Computed values

## Lu2Si2O7 (C2/m)
TPSS results
calculated lowest direct bandgap: 5.070 eV
experiment: optical gap 7.15 eV (10 K, exciton peak in synchrotron VUV luminescence excitation)

## orthorhombic Mg₄H₇F (Amm2), -1.5% uniaxial strain along [010]
HSE06@PBE results
calculated lowest direct bandgap: 5.922 eV

## trigonal KAgBr₂ (P3̄m1)
LAK results
calculated lowest direct bandgap: 3.041 eV

## monoclinic Sn₂Ge₂SeTe₃ (Cm), +1.5% uniaxial strain along [001]
PW91 results
calculated lowest direct bandgap: 0.481 eV

## wurtzite BeS, at 5 GPa
PBE results
calculated lowest direct bandgap: 5.160 eV

## hexagonal K₃Cl₂I (P6̄m2), at 2 GPa
PBEsol results
calculated lowest direct bandgap: 3.469 eV

## trigonal InAl₂Sb₃ (P3m1)
B3PW91 results
calculated lowest direct bandgap: 1.784 eV

## orthorhombic Pb₃TeO₆ (Cmcm)
PBE0@PBE results
calculated lowest direct bandgap: 2.627 eV